Computed values

At the GGA-PBEsol level, the (11-20) face of In2PSb [R3m, rhombohedral] (film thickness 6.6 Å) shows an E_vac − E_VBM of 4.87 eV.

According to vdW-DF-cx, Br substituting for S (next to 2 Mo and 1 Zr) in ZrMoS4 [Pmma] (12.5% Br) has a N(E) within ~0.4 eV of EF of 0.480 states/eV per atom.

According to GGA-PBEsol, Mg6SeSTe4 [Cm] (remark: doubtful) has an average electron effective mass of 0.24 m_e.

At the HSE06@PBE level, a free-standing 2D crystal of Hf2SSe3 [Pm, monoclinic] (3L) shows an E_vac − E_VBM of 6.12 eV.

At the GGA-PBE level, a neutral missing Nb atom in Ta2NbC3 [P-3m1, trigonal] (24 atoms/cell) shows a N(E) within ~0.4 eV of EF of 0.272 states/eV per atom.

At the TPSS level, LaThZn [Ima2, orthorhombic] (remark: doubtful: it includes the strain energy of another functional's geometry) shows an E_form of -0.11 eV atom⁻¹.

According to optB88-vdW, the (001) surface of In3GaBi4 [I-42m] (9.8 Å film) (remark: doubtful: it includes the strain energy of another functional's geometry) has a γ_surf of 0.29 J m⁻².

Experiment gives bulk AsP (alloy, Cmce) a band gap of 0.23 eV (FTIR absorption). According to GGA-PBEsol, the (11-20) face of AsP [R3m, rhombohedral] (film thickness 5.4 Å) has a calculated electronic band gap of 0.26 eV.

In the lab, LiCuS (phase not stated) shows an optical gap of 2.0 eV (assuming indirect transition, sputtered film, optical transmission and reflection). According to B3LYP, the (11-20) surface of LiCuS [P63/mmc] (9.7 Å film) has a calculated electronic band gap of 3.79 eV.

According to GGA-PBEsol, neutral antisite Sn on the Nb sublattice in A15 niobium stannide [Pm-3n, cubic] (Sn-rich case, periodic cell with 32 atoms) has a formation enthalpy of -0.10 eV.

According to DFT-LDA, the neutral O interstitial in WMo3N4 [P-3m1, trigonal] (32 atoms/cell) has a N(E) within ~0.4 eV of EF of 0.400 states/eV per atom.

At the GGA-PBEsol level, Cs2PtIBr3 [Amm2] shows a lattice parameter a of 4.960 Å, a lattice parameter b of 11.26 Å and a lattice parameter c of 10.59 Å.